Computed values

## La2P (space group Pnnm)
DFT (r2SCAN) results
remark: without LO-TO splitting
highest zone-center phonon frequency: 266 cm-1

## Li2In (space group Cmcm)
HSE12 results
density of states within about 0.2 eV of the Fermi level: 0.212 states/eV per atom

## W2PtIr (space group Amm2), cell parameters taken from W2PtAg
DFT (r2SCAN) results
density of states within about 0.2 eV of the Fermi level: 0.712 states/eV per atom

## Pt2Si (space group P4/nmm)
DFT (PBEsol) results
formation energy: -0.6 eV/atom
experiment: Pt2Si (I4/mmm): formation enthalpy = -213 kJ/mol (298 K)

## HgZn3SeTe3 (space group Amm2)
DFT (PBEsol) results
bulk modulus: 49 GPa

## In2Ga5N4As3 (space group Cm)
PET-OMAD-S (machine-learned potential) results
elastic Debye temperature: 363.6 K

## Mo3AsP2 (space group P-6m2)
PET-OMat-S (machine-learned potential) results
bulk modulus: 198 GPa

## Ga2At3 (space group I41/amd), biaxially strained by +1.5% in the (110) plane
DFT (r2SCAN) results
remark: doubtful
longest distance from At to its first shell of neighbours: 3.521 Å

## GdCuO2 (space group R-3m)
hybrid DFT (HSE06) results
remark: doubtful: the k-points may have missed a band edge, or a crossing of bands
calculated band gap: 3.9 eV

## Mo2Al (space group P-3m1)
hybrid DFT (HSE06) results
volume: 15 Å³/atom

## magnesite (MgCO3) (space group R-3c), biaxially strained by -1.5% in the (0001) plane
WC results
volume: 9 Å³/atom
experiment: unstrained MgCO3 (R-3c): volume = 9.31 Å³/atom (297 K, diffraction)

## CrSn4 (space group Im-3m)
MACE-MPA-0 (machine-learned potential) results
volume: 25 Å³/atom

## LiLa2NbO6 (space group P21/c), biaxially strained by +1% in the (001) plane
r2SCAN+D3(BJ) results
remark: without LO-TO splitting
highest zone-center phonon frequency: 719 cm-1

## BaPtPb3 (space group I4mm)
DFT (r2SCAN) results
volume: 30 Å³/atom

## AlInSi2S6 (space group Cm), uniaxial [100] strain of +1.2%
r2SCAN+D3(BJ) results
lattice constant a: 12.27 Å
lattice constant b: 3.463 Å
lattice constant c: 9.864 Å
density: 3.094 g/cm³
mean distance to the nearest neighbour: 2.216 Å
shortest distance from In to its first shell of neighbours: 2.648 Å

## Ba2Sr2Ca4Si3Ge (space group I4mm)
DFT (PBEsol) results
volume: 31 Å³/atom

## Mg2SnGeAs3P (space group P1)
DFT (r2SCAN) results
density: 4.042 g/cm³
mean distance to the nearest neighbour: 2.454 Å
lattice constant a: 5.953 Å
lattice constant b: 5.991 Å
lattice constant c: 7.082 Å
mean distance from P to its 4 nearest neighbours: 2.495 Å

## half-Heusler ZrPtSn, uniaxial [001] strain of -3%
BEEF-vdW results
calculated band gap: 0.8 eV

## LaFeGe3 (space group I4mm), biaxially strained by -2.25% in the (001) plane
hybrid DFT (HSE06) results
density of states within about 0.2 eV of the Fermi level: 0.310 states/eV per atom
energy relative to the unstrained cell: 12.60 meV/atom
mean in-plane stress, positive in tension: -5.083 GPa

## B5P3AsSb (space group R3m)
DFT (LDA) results
remark: doubtful: the gap is so narrow that the bands may be inverted
hole mass (harmonic mean over directions): 0.343 m_e

## Ba2RuTaO6 (space group Fm-3m)
rev-vdW-DF2 results
remark: doubtful: it includes the strain energy of another functional's geometry
formation energy: -2.7 eV/atom

## Al3Si (space group Pm-3m)
DFT (r2SCAN) results
remark: doubtful
density of states within about 0.2 eV of the Fermi level: 0.409 states/eV per atom
mean Fermi velocity: 10.39 10⁵ m/s

## Ta2CO (space group P4/mmm)
DFT (LDA) results
remark: doubtful: it includes the strain energy of another functional's geometry
energy of mixing from TaC and TaO in the Fm-3m structure: -56.11 meV/atom

## ZnSb2S (space group R3m)
HSE06+D3(BJ) results
volume: 26 Å³/atom